Computed values

## Li3TaO4 (C2/m, monoclinic), ε_biax = -3% in the (001) plane, all other strains zero
DD-PBE0 results
computed band gap E_g: 4.38 eV
expt.: unstrained Li3TaO4 (alloy, Fm-3m): band gap = 4.65 eV

## HfS2 (I4/m, tetragonal), lattice parameters set to TiS2 values
HISS results
computed band gap E_g: 1.54 eV
expt.: unstrained HfS2 (P-3m1): band gap = 2.06 eV (20 K, transmittance and thermoreflectance)